When Ge<sub>2</sub>Lu<sub>2</sub>O<sub>5</sub> [P-3m1, trigonal] (at 1.5 gigapascals) is calculated with PET-MAD-S 1.6 (machine-learned potential), the volume is 13.7 Å³/atom.

Experiment gives MgZn2 (P63/mmc) a volume of 16.23 Å³/atom (diffraction). We ran DFT-PBE on C15 MgZn<sub>2</sub> [Fd-3m, cubic] (starting from the Fd-3m phase) and found that its volume is 16.7 Å³/atom.

When Hg<sub>4</sub>S<sub>2</sub>Te<sub>3</sub>Zn [R3m, rhombohedral] is calculated with Stillinger-Weber (force field), the volume is 28.9 Å³/atom.

We ran MACE-MPA-0 (machine-learned potential) on Ga<sub>2</sub>N<sub>5</sub>Sc<sub>2</sub>Y [R-3m, rhombohedral] and found that its volume is 11.3 Å³/atom.

We ran CHGNet 0.3.0+D3(BJ) (machine-learned potential) on MoS<sub>8</sub>W<sub>3</sub> [P-6m2, hexagonal] (under uniaxial strain of +0.5% in the [1-100] direction) and found that its volume is 17.7 Å³/atom.

We ran EAM (force field) on Fe<sub>12</sub>PdPt<sub>3</sub> [I4/mmm, tetragonal] (under uniaxial strain of +1% in the [001] direction) and found that its volume is 12.1 Å³/atom.

When CGe<sub>3</sub>Sn<sub>4</sub> [P-43m, cubic] is calculated with SCAN (remark: doubtful), the volume is 25.2 Å³/atom.

We ran MACE-MPA-0+D3(BJ) (machine-learned potential) on BiSbSeTe<sub>2</sub> [Cm, monoclinic] and found that its volume is 31.0 Å³/atom.

In experiments on SrZrO3 (Pnma), the volume is 13.79 Å³/atom (diffraction). We ran SCAN on cubic SrZrO3 [Pm-3m] and found that its volume is 14.1 Å³/atom.

We ran PET-OMAD-S (machine-learned potential) on CdZnTe2 [P3m1] and found that its volume is 31.1 Å³/atom.

When Ag<sub>2</sub>O<sub>6</sub>SiTe [R3, rhombohedral] ((0001) in-plane biaxial strain of +1.2%) is calculated with MACE-MPA-0 (machine-learned potential), the volume is 13.0 Å³/atom.

When AlBaCrO<sub>4</sub> [C2, monoclinic] is calculated with PBE+U, the volume is 15.8 Å³/atom.

We ran AM05 on MgSe<sub>2</sub>Te<sub>2</sub>Zn<sub>3</sub> [P3m1, trigonal] ((0001) in-plane biaxial strain of +0.8%) and found that its volume is 27.5 Å³/atom.

When MoReS<sub>4</sub> [P-6m2, hexagonal] is calculated with PBE+D3(BJ), the volume is 17.0 Å³/atom.

When CoMo<sub>4</sub>Ni<sub>2</sub>Pt [P4/mmm, tetragonal] is calculated with MACE-MPA-0 (machine-learned potential), the volume is 13.6 Å³/atom.

We ran DFT-PBEsol on tetragonal BH<sub>4</sub>Na [P4<sub>2</sub>/nmc, tetragonal] (initial symmetry P42/nmc) and found that its volume is 8.8 Å³/atom.

As measured, unstrained O2Si (P6222) has a volume of 13.23 Å³/atom (diffraction). When high quartz (O<sub>2</sub>Si) (under uniaxial strain of +1.5% in the [1-100] direction) is calculated with DFT-PBEsol, the volume is 14.1 Å³/atom.

We ran PET-MAD-S 1.6 (machine-learned potential) on SnTe<sub>3</sub>Zn<sub>2</sub> [I4/mmm, tetragonal] and found that its volume is 26.4 Å³/atom.

When NbP [I4<sub>1</sub>md, tetragonal] ((001) in-plane biaxial strain of -2%) is calculated with PET-MAD-S 1.6 (machine-learned potential), the volume is 15.6 Å³/atom.

We ran SevenNet-l3i5 (machine-learned potential) on C<sub>4</sub>Mo<sub>2</sub>SiTi [P3m1, trigonal] (P3m1 ordered phase, 40% dissimilar pairs) and found that its volume is 12.4 Å³/atom.

We ran PBE+U on CrCsF<sub>6</sub>K [P6<sub>3</sub>mc, hexagonal] and found that its volume is 18.6 Å³/atom.

We ran DFT-r2SCAN on Ba<sub>3</sub>HfO<sub>9</sub>Ti<sub>2</sub> [P4mm, tetragonal] and found that its volume is 13.4 Å³/atom.

We ran rigid-ion Morse (force field) on BaO<sub>6</sub>SnSrTi [Pmmm, orthorhombic] ((100) in-plane biaxial strain of -1.2%) and found that its volume is 12.9 Å³/atom.

When Al<sub>3</sub>As<sub>2</sub>P [P3m1, trigonal] is calculated with PET-MAD-S 1.6 (machine-learned potential), the volume is 22.1 Å³/atom.

When AgBiO<sub>2</sub> [C2/m, monoclinic] is calculated with DFT-PBEsol, the volume is 18.0 Å³/atom.

We ran DFT-r2SCAN on FeTeSe [Pmn21] and found that its volume is 18.8 Å³/atom.

Experiment gives GeTe (Fm-3m) a volume of 26.81 Å³/atom (diffraction). We ran DFT-PBE on beta-GeTe and found that its volume is 27.2 Å³/atom.

We ran DFT (LDA) on NiP<sub>4</sub>Pb<sub>3</sub> [I-42m, tetragonal] ((100) in-plane biaxial strain of +2%) and found that its volume is 23.9 Å³/atom.

We ran DFT (LDA) on NVW [Cm, monoclinic] and found that its volume is 11.0 Å³/atom.

When ScInYGaN4 [P2/m] is calculated with PET-MAD-S 1.6 (machine-learned potential), the volume is 12.2 Å³/atom.

As measured, Nb (Im-3m) at ambient pressure has a volume of 18.07 Å³/atom (diffraction). We ran DFT-PBEsol on Nb [Im-3m] (at 12 GPa) and found that its volume is 16.5 Å³/atom.

Experimentally, unstrained BN (F-43m) has a volume of 5.91 Å³/atom (diffraction). When w-BN [P63mc] (-1.5% uniaxial strain along [0001]) is calculated with DFT-r2SCAN, the volume is 5.8 Å³/atom.